| formula | symmetry | system | theory | remark | result | experimental value |
|---|---|---|---|---|---|---|
| SnSi3Ge6 | Cm | +1.12% shear strain between [010] and [100] | DFT-r2SCAN | - | lowest q = 0 optical phonon frequency ν_opt (minus sign if imaginary) 70.14 cm^-1 | - |
| Li2ZnSiS4 | I-42m | - | PET-OMAD-S (machine-learned potential) | - | single-crystal elastic constant C44 18.63 GPa; ν_VRH 0.311; vL (polycrystal) 5.417 km s⁻¹; aggregate shear-wave velocity VS 2.835 km s⁻¹; Debye temperature derived from elastic moduli 355.3 K | - |
| GaInB2As3Sb | Cm, #8 | - | DFT-r2SCAN | - | average DOS within approximately ±0.4 eV of the Fermi level 0.058 states/eV per atom; max. Γ phonon freq. (computed cell) 603.1 cm^-1; mixing enthalpy with respect to Cm In2B2As3Sb and Cm Ga2B2As3Sb -7.285 meV atom⁻¹ | - |
| Al2La2TeSe3 | Pm, #6 | - | DFT-r2SCAN | without LO-TO splitting | maximum zone-center phonon frequency (no LO-TO splitting) 319 cm^-1 | - |
| Cu2La2GeSi | P4mm, #99 | - | PET-MAD-S 1.6 (machine-learned potential) | - | lowest q = 0 optical phonon frequency ν_opt (minus sign if imaginary) 66.07 cm^-1 | - |
| PbSn7 | P-43m, #215 | - | DFT-r2SCAN | - | density ρ 5.957 g/cc; average nearest-neighbor distance 2.858 Å; a-axis length 6.614 Å; mean interatomic distance between tin and its 4 nearest neighbouring atoms 2.859 Å; mean interatomic distance between lead and its 4 nearest neighbouring atoms 2.900 Å | - |
| MgNiCuSn | F-43m | - | rev-vdW-DF2 | - | lowest q = 0 optical phonon frequency ν_opt (minus sign if imaginary) 102.2 cm^-1 | - |
| K2Mg3SnP4 | C222 | - | DFT-r2SCAN | - | calculated minimum direct band gap 1.776 eV | - |
| CsAg2F3 | Immm | - | vdW-DF3-opt2 | - | calculated band gap 0.41 eV | - |
| ZnSr4 | Pm-3m, #221 | constrained to the Sr4Ag lattice | DFT (LDA) | doubtful | average DOS within approximately ±0.2 eV of the Fermi level 1.488 states/eV per atom | - |
| Mn4ZrHf | F-43m, #216 | uniaxially strained by +1% along [110] | DFT-PBEsol | - | calculated band gap 0.00 eV | - |
| Zn2Mg3O5 | C2/m, #12 | -1.5% (010) biaxial strain | MACE-MPA-0 (machine-learned potential) | - | E_strain 4.625 meV atom⁻¹; mean in-plane stress σ∥ (positive = tensile) -5.083 GPa | - |
| Ag2SbS3 | Imm2 | - | DFT-HSE06 | doubtful: it relaxed to a cell whose proportions differ from the given one's by over 8% | bulk modulus 43 GPa | - |
| MoMgO4 | P2_1/c, #14 | - | GAM | - | atomic volume 26.8 A^3/atom | MoMgO4 (C2/m): volume 13.23 Å³/atom (293 K, diffraction) |
| PtSnV2S8 | P3m1, #156 | - | r2SCAN0 | - | largest local magnetic moment (spin contribution) 1.161 μB | - |
| Sr3NbSn2O9 | P-3m1 | - | DFT-HSE06 | - | atomic volume 13.4 A^3/atom | - |
| MgZnAl | Cmcm | - | DFT-PBEsol | - | average DOS within approximately ±0.2 eV of the Fermi level 0.340 states/eV per atom; direction-averaged ωp 7.906 eV; orientation-averaged ρλ product 9.153 10⁻¹⁶ Ω m² | - |
| Sn2Mn2Ba | I4/mmm, #139 | - | HISS | - | total magnetic moment per atom 0.00 Bohr magnetons per atom | - |
| FrCs4HBr4 | I4/m | +3% uniaxial strain along [100], other dimensions held | PET-MAD-S 1.6 (machine-learned potential) | - | E_strain 2.724 meV atom⁻¹; uniaxial stress σ (positive in tension) 0.571 GPa | - |
| CrNb5 | Cmmm, #65 | - | DFT-PBEsol | - | average DOS within approximately ±0.2 eV of the Fermi level 1.271 states/eV per atom; polycrystalline shear modulus in the Voigt-Reuss-Hill approximation 33.03 GPa; modulus of elasticity (Hill average) 93.65 GPa; ν_VRH 0.418; vL (polycrystal) 5.191 km s⁻¹; aggregate shear-wave velocity VS 1.952 km s⁻¹ | - |
| Al7As6Sb | R3m, #160 | - | PET-OMAD-S+D3(BJ) (machine-learned potential) | - | lowest q = 0 optical phonon frequency ν_opt (minus sign if imaginary) 34.59 cm^-1; direction-averaged lattice contribution to the thermal conductivity at 300 K 26.77 W m⁻¹ K⁻¹; κL (⊥ c, 300 K) 30.32 W m⁻¹ K⁻¹; c-axis κ_lat at 300 K 19.66 W m⁻¹ K⁻¹; average lattice thermal conductivity of the isotopically pure crystal at 300 K 26.89 W m⁻¹ K⁻¹ | - |
| SnLa2Se4 | C2/m, #12 | - | DFT-HSE06 | - | calculated band gap 1.62 eV | - |
| CaLi2Na2P2 | R-3m, #166 | uniaxially strained by -2.4% along [1-100] | DFT-r2SCAN | - | lowest q = 0 optical phonon frequency ν_opt (minus sign if imaginary) 132.0 cm^-1; mean electronic dielectric constant ε∞ 6.516; long-wavelength refractive index n∞ averaged over polarisation directions 2.553 | - |
| Ni2CoFe | P4/mmm, #123 | -2% (001) biaxial strain | MACE-MPA-0 (machine-learned potential) | without LO-TO splitting | maximum zone-center phonon frequency (no LO-TO splitting) 284 cm^-1 | - |